Crystal & Symmetry & Case & Method & Remark & Result & measured \\
\hline
HgCdBeTe$_{3}$ & Cm & - & DFT-PBEsol & without LO-TO splitting & highest zone-center phonon 446 cm⁻¹ & - \\
PbCo & C2/m & - & DFT-PBEsol & - & volume 17.5 Å³ per atom & - \\
InCdAsTe & R3m & - & SG4 & - & lowest optical phonon at the zone centre (negative if imaginary) 31.80 cm⁻¹ & - \\
CoCaS$_{2}$O$_{8}$ & C2/m & uniaxial strain ∥ [100]: +1% & DFT-PBEsol & - & computed band gap 0.32 eV & - \\
MnLiAs & P4/nmm & - & rSCAN & - & largest spin moment on one atom 3.892 μB & ordered moment 3.72 μB (tetragonal, antiferromagnetic, for Mn, 1.6 K, neutron powder diffraction) \\
C$_{7}$H$_{6}$P$_{2}$ & P2$_{1}$ & - & r2SCAN+D3(BJ) & - & electron effective mass 2.49 electron masses & - \\
GaAlCa$_{2}$N$_{2}$ & I$\bar{4}$m2 & - & DFT (r2SCAN) & - & density 3.549 g/cm³; mean distance to the nearest neighbour 2.027 Å; lattice constant a 7.110 Å; lattice constant c 15.17 Å & - \\
Al$_{2}$WTi$_{2}$ & C2/m & +1.2% equibiaxial strain in (001) & rSCAN & - & density of states within about 0.2 eV of the Fermi level 0.695 states/eV per atom & - \\
WMnSr$_{2}$O$_{6}$ & P2$_{1}$/c & - & DFT-PBEsol & not the ground state & formation energy -2.52 eV per atom & - \\
LuNbO4 & I41/amd & - & DFT-PBEsol & - & computed smallest direct gap 3.978 eV & - \\
Ru$_{2}$CuIr$_{2}$Co$_{2}$ & Pm & - & DFT-PBEsol & - & formation energy 0.17 eV per atom & - \\
ZrSi$_{2}$ & P6$_{2}$22 & - & DFT (r2SCAN) & - & bulk modulus 136 GPa & - \\
SnSe2 & Pa-3 & - & rev-vdW-DF2 & - & energy relative to the P21/c structure 110.7 meV/atom & - \\
Cd$_{3}$MgTe$_{4}$ & R3m & - & TASK & - & hole mass (harmonic mean over directions) 0.343 m_e & - \\
Ga$_{4}$CuCo$_{2}$Ir & R$\bar{3}$m & - & DFT (r2SCAN) & - & density 10.80 g/cm³; mean distance to the nearest neighbour 2.508 Å; lattice constant a 4.140 Å; lattice constant c 20.27 Å; mean distance from the Cu site to its 8 nearest neighbours 2.514 Å & - \\
Ge$_{2}$As$_{2}$Te$_{5}$ & P$\bar{3}$m1 & uniaxial strain ∥ [0001]: +0.5% & rev-vdW-DF2 & - & energy relative to the unstrained cell 0.072 meV/atom; uniaxial stress, positive in tension 0.179 GPa & - \\
CdAgCuSiSe$_{2}$Te$_{2}$ & Ama2 & - & r2SCAN+D3(BJ) & doubtful: it includes the strain energy of another functional's geometry & energy relative to the C2 order 8.297 meV/atom & - \\
rhombohedral TiCdO$_{3}$ & - & - & DFT (r2SCAN) & - & volume 11.9 Å³ per atom & volume 11.85 Å³/atom (diffraction) \\
BiRbCs$_{2}$F$_{6}$ & Fm$\bar{3}$m & - & hybrid DFT (HSE06) & - & computed band gap 6.07 eV & - \\
Al$_{2}$MgO$_{4}$ spinel & Fd$\bar{3}$m & uniaxial strain ∥ [111]: -1.5% & hybrid DFT (HSE06) & - & reflectance at 589 nm 5.791 %; refractive index at 589 nm 1.634; extinction coefficient at 589 nm 0.000; refractive index at 193 nm 1.781; extinction coefficient at 193 nm 0.000 & unstrained Al2MgO4 (spinel, Fd-3m): refractive index 1.723 (at 589 nm, synthetic) \\
CoErC & P4$_{2}$/mmc & uniaxial strain ∥ [100]: -1.6% & DFT (r2SCAN) & doubtful: the cells may be in different spin or electronic states, so their differences needn't come from the stated change & density of states within about 0.2 eV of the Fermi level 0.524 states/eV per atom; spin polarisation near the Fermi level -41.76 %; largest spin moment on one atom 2.896 μB; energy relative to the unstrained cell 24.63 meV/atom; uniaxial stress, positive in tension -4.816 GPa & - \\
PtSTe & F$\bar{4}$3m & - & SevenNet-0 (machine-learned potential) & - & longitudinal speed of sound in a polycrystal 1.883 km/s; transverse speed of sound in a polycrystal 0.649 km/s; elastic Debye temperature 75.71 K & - \\
MoNb$_{3}$C$_{4}$ & R$\bar{3}$m & - & BEEF-vdW & - & formation energy -0.42 eV per atom & - \\
Al$_{4}$Co$_{5}$Ni & P4/mmm & under 5 GPa pressure & MACE-MPA-0 (machine-learned potential) & - & volume 11.2 Å³ per atom & - \\